PbMgSSe (space group C2/m) by DFT-PBEsol → lowest optical phonon at the zone centre (negative if imaginary) 29.31 cm⁻¹, mean electronic relative permittivity 7.418, long-wavelength refractive index (mean over directions) 2.724
PbN₃Cl (space group P2₁/m), +1.6% uniaxial strain along [001] by DFT-r2SCAN → static dielectric constant 43.6
Sn₃MgO₄ (space group Amm2) by optB88-vdW → theoretical smallest direct gap 2.157 eV
FePd2Cu (space group P4/mmm), -0.75% uniaxial strain along [001] by DFT-HSE06 → theoretical band gap 0.00 eV
H₄MgCdO₄ (space group P1) by r2SCAN+D3(BJ)-ATM → volume 8.8 Å³/atom
LiZnAs (space group P4/nmm) by PET-MAD-S 1.6 (machine-learned potential) → formation energy -0.56 eV/atom
HgBe₃S₃Se (space group R3m), +1% uniaxial strain along [11-20] by DFT-PBEsol → volume 17.3 Å³/atom
HfNb₃CN₂ (space group Imm2) by HSE03+SOC → theoretical band gap 0.00 eV
NbS2F2 (space group P-1), at 4 GPa by DD-RSH-CAM → theoretical smallest direct gap 3.402 eV
Zn2AuCu (space group P4/mmm) by MACE-MPA-0 (machine-learned potential) → bulk modulus 114 GPa
CsK₂LiCl₄ (space group Cmmm) by r2SCAN+D3(BJ) → volume 28.8 Å³/atom
Mn₂CdZnO₄ (space group I-42m) by DFT-PBEsol (remark: not the ground state) → lowest optical phonon at the zone centre (negative if imaginary) 84.10 cm⁻¹
W₂TiAl (space group P4₂/mmc) by DFT-r2SCAN → formation energy -0.14 eV/atom
MgAlInSe₄ (space group Imma) by DFT-PBEsol → volume 23.8 Å³/atom
TaSi₂ (space group Fddd), +2.25% shear strain between [100] and [001] by DFT-r2SCAN → lowest optical phonon at the zone centre (negative if imaginary) 150.8 cm⁻¹
HfCu₃ (space group Pm-3m) by rVV10 → volume 15.1 Å³/atom
In₂BiSbS₆ (space group Pmn2₁), +1.5% biaxial strain in the (100) plane by DFT-HSE06 → volume 25.5 Å³/atom
In₃S (space group R-3m), on the lattice of In3Se by DFT-r2SCAN → mean distance to the nearest neighbour 2.941 Å, mean distance from the S site to its 6 nearest neighbours 2.865 Å
K2MnCl5Br (space group I4mm) by optB88-vdW+U+SOC → largest spin moment on one atom 3.497 μB, largest orbital moment on one atom, in size 0.003 μB
perovskite KMgF₃ (space group Pm-3m) by HSEsol → volume 12.4 Å³/atom; vs measured: volume = 12.67 Å³/atom (diffraction)
half-Heusler TiIrAs, at 2 GPa by DFT-PBEsol → lowest optical phonon at the zone centre (negative if imaginary) 207.8 cm⁻¹
Ta₂VN₃ (space group P-62c) by PET-OMat-S (machine-learned potential) → elastic constant C44 168.1 GPa, Poisson's ratio (Hill average) 0.278, longitudinal speed of sound in a polycrystal 6.646 km/s, transverse speed of sound in a polycrystal 3.688 km/s, elastic Debye temperature 552.2 K
ScAlSi₂O₇ (space group C2), on the lattice of LuAlSi2O7 by PBE0 → theoretical smallest direct gap 7.082 eV
In₃AlSbAs₃ (space group Cm) by PET-OMat-S (machine-learned potential) → formation energy -0.23 eV/atom